Benchmark for CsCl-type RhZn

Lattice constant a
- calculated, DFT (PBEsol): 2.975 Å
- calculated, r2SCAN meta-GGA: 2.985 Å
- measured: 3.009 Å (X-ray diffraction)